Calculated properties

r2SCAN run on Pb2Hg2SeTe3 (space group P-4m2) finished: calculated band gap = 0.74 eV
HSE06 run on SrNb2O6 (space group P-31m), (0001) in-plane biaxial strain of -1.6% finished: calculated band gap = 5.45 eV; vs expt.: unstrained SrNb2O6 (P21/c): band gap = 4.18 eV (powder, UV-vis diffuse reflectance absorption edge)
ωB97X run on C10H7N3 (space group P-1) finished: calculated band gap = 8.17 eV
r2SCAN run on HfV2SiC4 (space group P3m1) finished: calculated band gap = 0.00 eV